Simulation summary

DFT (r2SCAN) gives a neutral Se vacancy in CsAuSe2S (space group C2/c) (30-atom cell, from the pure elements) a defect formation energy of 0.28 eV. DFT-PBEsol gives Zr2TiCu (space group P4/mmm) a density of states within about 0.2 eV of the Fermi level of 0.759 states/eV per atom, a mean Fermi velocity of 2.882 10⁵ m/s, a shear modulus (Hill average) of 46.17 GPa, a Young's modulus (Hill average) of 122.5 GPa, an elastic constant C11 of 183.4 GPa and an elastic constant C12 of 64.38 GPa. DFT (r2SCAN) predicts that Cs2PtCl2Br2 (space group Pmm2) (remark: doubtful) has a mean electron mass of 1.05 electron masses. rVV10 gives a 2D sheet of NbSn2S6 (space group R-3) (thickness of 2 layers) a calculated band gap of 0.00 eV. DFT (LDA) predicts that Pb substituting for Ta in Ti3Ta2C4 (space group C2/m) (1 in 6) has a density of states within about 0.4 eV of the Fermi level of 0.337 states/eV per atom. TM predicts that K2TeBr4 (space group I4/mmm) has a volume of 34.1 Å³ per atom. DFT (r2SCAN) gives Cu on the Ni site in Pt5NiP (space group P4/mmm) (1 in every 4 substituted) (remark: doubtful) a substitution energy of -1.11 eV. DFT-PBEsol predicts that the (010) surface of TiAlV2C4 (space group C2/m) (5.9 Å film) has a density of states within about 0.2 eV of the Fermi level of 0.421 states/eV per atom. hybrid DFT (HSE06) predicts that As on the Zn site in pyrite-type zinc peroxide (1 in every 16 substituted) has a calculated widest gap near the Fermi level of 3.080 eV and a calculated gap between filled and empty levels of 0.000 eV. Experiment gives ZnO2 (Pa-3) a band gap of 4.5 eV (nanostructure, optical measurement). DFT (r2SCAN) gives the HfMoSi(10-10) surface (space group P-62m) (6.1 Å slab) a work function of 4.09 eV. DFT-PBEsol predicts that Nb on the Zr site in ZrTiZnGa (space group I-4m2) (1 in every 8 substituted) has a density of states within about 0.4 eV of the Fermi level of 0.752 states/eV per atom. WC predicts that ordered Cd0.4Zn0.6S (space group Cm) has a calculated smallest direct gap of 1.375 eV. hybrid DFT (HSE06) predicts that the YSbS3(0 1 0) surface (space group P21/m) (8.1 Å slab) has a mean distance to the nearest neighbour of 2.498 Å, a distance between the film's outermost nuclei of 6.719 Å and a shortest distance between two atoms of 2.354 Å. DFT (r2SCAN) predicts that Pd on the Ru site in NbRuCu4 (space group F-43m) (12.5% Pd doping) has a lattice constant a of 6.721 Å, a mean distance from the doped site to its 16 nearest neighbours of 2.833 Å and a change in volume per atom of 0.312 %. optB88-vdW gives Ta substituting for Sc in MgLaSc2Pd4 (space group R-3m) (1 in 8) a density of states within about 0.4 eV of the Fermi level of 0.665 states/eV per atom. DFT-PBEsol predicts that Lu substituting for Sc in Sc2SnAs (space group R-3m) (1 in 14) has a density of states within about 0.4 eV of the Fermi level of 0.368 states/eV per atom. hybrid DFT (HSE06) predicts that the (11-20) surface of NaN3 (space group R-3m) (10.9 Å film) has an electron affinity of 0.95 eV. DFT-PBEsol predicts that a neutral Al-site vacancy (site 2 of 2) in Ga4Al2PAs5 (space group Pm) (vs. pure elements, 24 atoms/cell) (remark: doubtful) has a defect formation energy of 3.57 eV. DFT (r2SCAN) gives a slab model of the (11-20) surface of BaSrPtSi (~11 Å thick, indexed on the ordered crystal's axes, outermost Ba replaced by Ca) a work function of 2.98 eV. PET-OMAD-S (machine-learned potential) predicts that the ordered In0.5Al0.5Se(0 1 0) surface (space group Cc) (8.7 Å slab) has a surface energy of 0.15 J/m². DFT-PBEsol predicts that Ge on the In site in La3InO (space group R-3m) (1 in every 7 substituted) has a density of states within about 0.4 eV of the Fermi level of 0.731 states/eV per atom. HISS gives As substituting for Al (next to 9 Al and 3 Mo) in MoAl5 (space group R-3c) (1 in 40) a density of states within about 0.4 eV of the Fermi level of 0.221 states/eV per atom. hybrid DFT (HSE06) predicts that SnMoS2Se2 (space group P1) has a density of states within about 0.4 eV of the Fermi level of 0.236 states/eV per atom. MS-B86bl predicts that the PtBiS(0 0 1) surface (space group P213) (12.6 Å slab) (remark: doubtful: it includes the strain energy of another functional's geometry) has a surface energy of 0.33 J/m². hybrid DFT (HSE06) predicts that Ir2Pt (space group I4/mmm) (remark: doubtful: it includes the strain energy of another functional's geometry) has an energy of formation of 0.05 eV per atom. TM gives neutral antisite Cu on the Ru sublattice in RuCu3Al4 (space group P4/mmm) (32-atom simulation cell) a density of states within about 0.4 eV of the Fermi level of 0.293 states/eV per atom. hybrid DFT (HSE06) predicts that a slab model of the (001) surface of CmAs (film thickness ~12 Å) has a calculated band gap of 0.00 eV. PBE0 gives Rb2OsO2F4 (space group C2/m) a calculated widest gap near the Fermi level of 4.003 eV and a calculated gap between filled and empty levels of 4.003 eV. r²SCAN+rVV10 predicts that BaCa3Pd (space group I4mm) has a calculated gap between filled and empty levels of 0.000 eV. MS-B86bl predicts that the Zr2Ni4ZnAl(10-10) surface (space group P-3m1) (7.0 Å slab) has a work function of 3.61 eV. DFT (r2SCAN) gives FeRh4ZnIn2 (space group P4/mmm) an elastic constant C13 of 147.5 GPa, an elastic constant C33 of 268.0 GPa, an elastic constant C44 of 95.94 GPa, a largest spin moment on one atom of 3.502 μB and a Poisson's ratio (Hill average) of 0.315. DFT-PBEsol gives Ti2Ag (space group I4/mmm) a density of states within about 0.4 eV of the Fermi level of 0.801 states/eV per atom.